Computed values

CsK<sub>2</sub>Pd<sub>2</sub>H<sub>3</sub> in I4/mmm, No. 139
functional: r2SCAN meta-GGA
volume: 22.4 Å³ per atom

KCr<sub>2</sub>P<sub>2</sub> in I4/mmm, No. 139
functional: r²SCAN+rVV10
volume: 20.7 Å³ per atom

Ca<sub>3</sub>Ru<sub>2</sub>Ga<sub>2</sub>Si<sub>4</sub> in Immm, No. 71
functional: r2SCAN meta-GGA
volume: 19.2 Å³ per atom

FeVO(PO4) in P-1
functional: r²SCAN+U
volume: 11.4 Å³ per atom

KCuCrS<sub>3</sub> in Cmcm, No. 63
functional: r2SCAN meta-GGA
volume: 19.9 Å³ per atom

Ruddlesden–Popper Sr<sub>3</sub>Zr<sub>2</sub>O<sub>7</sub> in Cmc2<sub>1</sub>, No. 36
functional: r2SCAN meta-GGA
volume: 14.8 Å³ per atom

BeMoF<sub>6</sub> in R-3, No. 148
functional: r²SCAN+U
volume: 10.9 Å³ per atom

Bi<sub>2</sub>UO<sub>6</sub> in P-3m1, No. 164
functional: r²SCAN+rVV10
volume: 13.7 Å³ per atom

Zr<sub>3</sub>Pd<sub>3</sub>Ga<sub>2</sub>Te in P3m1, No. 156
functional: r2SCAN meta-GGA
volume: 20.4 Å³ per atom

Pb<sub>2</sub>AlOsO<sub>6</sub> in R-3, No. 148
functional: r2SCAN meta-GGA
volume: 11.8 Å³ per atom

Tl3TaS4 in I-43m
functional: r2SCAN meta-GGA
volume: 29.1 Å³ per atom
observed: volume = 28.20 Å³/atom (diffraction)

CaNi<sub>2</sub>RhO<sub>6</sub> in C2, No. 5
functional: r2SCAN meta-GGA
volume: 12.0 Å³ per atom

CeU<sub>4</sub>N<sub>5</sub> in R-3m, No. 166
functional: r2SCAN meta-GGA
volume: 15.0 Å³ per atom

LiV(OH)<sub>6</sub> in R3, No. 146
functional: r²SCAN+U+rVV10
volume: 7.4 Å³ per atom

RhO(OH) in P2<sub>1</sub>2<sub>1</sub>2<sub>1</sub>, No. 19, no spin
functional: r2SCAN meta-GGA
volume: 8.2 Å³ per atom

Mn<sub>2</sub>CrI<sub>3</sub>Br<sub>4</sub> in C2/m, No. 12
functional: r²SCAN+rVV10
volume: 31.6 Å³ per atom